Task: estimate the WC result for Fe4PtPd (space group #216) (noncoplanar tetrahedral spin state).
Answer: magnetic moment 0.00 Bohr magnetons per atom

Q: What does SG4 give for silver(I) arsenate (Ag3AsO4) (space group #218) (at a pressure of 2 GPa)?
A: The atomic volume is 13.9 Å^3/atom.
In the lab, Ag3AsO4 (P-43n) at ambient pressure shows a volume of 14.31 Å³/atom (diffraction).

Q: What does PBEsol+D3 give for BAsH5Br (space group #36)?
A: The calculated band-gap energy is 4.82 eV.

Task: estimate the evGW@r²SCAN result for CaS2C2O6F6 (space group R-3) (+1.2% biaxial strain in the (0001) plane).
Answer: calculated min. direct gap 11.40 eV